C5H2Br2S3 (P21/c): theory against experiment

Volume. Experiment gives 17.59 Å³/atom (120 K, diffraction). Calculations give 17.28 Å³/atom with r²SCAN+rVV10.